With PW91, we obtain for face-centered cubic Al a volume of 16.6 Å³/atom. In experiments on it, the volume is 16.41 Å³/atom (diffraction). With r2SCAN meta-GGA, we obtain for W$_{6}$ReMo (space group P2/m, monoclinic) (2/2 SL) a volume of 15.7 Å³/atom. Calculations on WSiGe (space group Cmmm, orthorhombic) (1/1 SL) with DFT-LDA yield a volume of 13.9 Å³/atom. Calculations on TiSnSe$_{2}$S$_{2}$ (space group P3m1, trigonal) (2/2 SL) with PBE+D3(BJ) yield a volume of 22.1 Å³/atom. With DFT (PBE), we obtain for matlockite-type BaFBr (space group P4/nmm) a volume of 26.1 Å³/atom. As measured, it has a volume of 25.20 Å³/atom (diffraction). With SevenNet-0+D3(BJ) (machine-learned potential), we obtain for Al$_{2}$Ga$_{2}$SbAs$_{3}$ (space group R3m, rhombohedral) a volume of 24.3 Å³/atom. Calculations on face-centered cubic Pt with DFT-LDA yield a volume of 14.8 Å³/atom. As measured, Pt (Fm-3m) has a volume of 15.09 Å³/atom (diffraction). Calculations on MnFeCoNi (space group Pmmn, orthorhombic) (1/1 SL) with DFT (PBE) yield a volume of 11.6 Å³/atom.